Simulation summary

Compound & Symmetry & Case & Method & Remark & Result & measured \\
\hline
SnAsTe$_3$ & P2$_1$/m & - & r²SCAN & - & average volume per atom 32.2 Å^3/atom & - \\
yttrium iron carbide (Y$_{11}$Fe$_{12}$C$_{18}$) & I4/mmm & - & r²SCAN & the magnetic order is undecided & largest atomic magnetic moment 2.05 μB; spontaneous magnetization 0.00 T; unsigned degree of spin polarisation at E$_F$ 0.00 %; energy by which FM order is favored over the best competing order -9 meV per magnetic atom & - \\
potassium thallium aluminum oxide (KTlAl$_2$O$_4$) & Pbca & - & HSE06 & - & calculated energy band gap 4.03 eV & - \\
MnFe6Co2 & C2/m & (53-1) surface & r²SCAN & - & electron work function 4.10 eV & - \\
sodium tantalate & R3c & - & r²SCAN & - & static k value 89.6 & NaTaO3 (Pnma): static permittivity = 113.8 (polycrystal, microwave measurement at 3.52 GHz) \\
As$_2$Te$_2$Se & P2$_1$ & temperature: 600, bands: hse06, carriers: electrons, doping: 19 & perturbation theory (r²SCAN) & - & ε$_∞$ (AMSET input) 13.3 & - \\
Hf4BN3 & Pm-3m & spin-orbit: if heavy & Ziman's formula (on r²SCAN's electron-phonon coupling, with PBEsol's spin-orbit correction) & - & phonon-limited TCR at 300 K (r2SCAN, including any SOC correction) 0.426 % per K & - \\
Ac3SbO3 & Pnma & - & r²SCAN & - & crystal density 8.14 g/cc; formation energy with respect to competing phases 10 meV/atom; cohesive energy E$_c$ 6.11 eV atom⁻¹ & - \\
HfSnN2 & R-3m & - & r²SCAN+rVV10 & - & crystal density 9.73 g/cc; formation energy with respect to competing phases 375 meV/atom; cohesive energy E$_c$ 5.70 eV atom⁻¹ & - \\
Al$_8$MgNO$_{13}$F$_3$ & P$\bar{1}$ & - & r²SCAN+rVV10 & - & formation energy -3.04 eV atom⁻¹ & - \\
nickel chromium titanium oxide (Ni$_2$Cr$_2$Ti$_2$O$_9$) & P$\bar{3}$c1 & (01$\bar{1}$1) slab & r²SCAN+U & - & γ$_{surf}$ 1.59 J m⁻² & - \\
VW3 & Pm-3n & (221) surface & r²SCAN & - & electron work function 4.15 eV & - \\
Cu3AuH & Pm-3m & - & r²SCAN & - & formation energy 0.05 eV atom⁻¹ & - \\
In7B6Se6 & R-3 & - & r²SCAN & - & average volume per atom 26.7 Å^3/atom & - \\
TiV3Mn6Fe8Si6 & Pmmm & - & r²SCAN & - & G 163 GPa; Young's modulus 402 GPa & - \\
LiLuO2 & P3m1 & - & r²SCAN & - & crystal density 7.16 g/cc; formation energy with respect to competing phases 58 meV/atom; cohesive energy E$_c$ 6.02 eV atom⁻¹ & - \\
KBa2CaHf3TaO12 & P1 & - & r²SCAN & - & average volume per atom 13.9 Å^3/atom & - \\
palladium gallium oxide (Pd$_6$Ga$_2$O$_9$) & F222 & - & Meep, on r²SCAN with the gap of HSE06 & - & polarization contrast ratio of the wire grid at a wavelength of 193 nm 42.0 dB; wire grid polariser transmission at 193 nm 19 % & - \\
rhodium ditelluride & Pa$\bar{3}$ & (201) slab & r²SCAN+rVV10 & - & γ$_{surf}$ 0.79 J m⁻² & - \\
cesium copper cadmium sulfide (Cs$_4$Cu$_2$Cd$_5$S$_8$) & C2 & - & r²SCAN & - & formation energy -0.94 eV atom⁻¹ & - \\
InSi$_2$P & Pmn2$_1$ & - & r²SCAN, of the electrons alone, at long wavelengths & - & linear birefringence 0.147; refractive index 3.325 & - \\
CsI2Cl5 & P-1 & (01-1) surface & r²SCAN+rVV10 & - & γ$_{surf}$ 0.16 J m⁻² & - \\
hafnium carbodiimide & P2$_1$/c & - & r²SCAN+rVV10 & - & average volume per atom 11.4 Å^3/atom & - \\
Mg3Ta6O11 & P-3m1 & - & HSE06 & - & calculated lowest direct bandgap 1.72 eV & - \\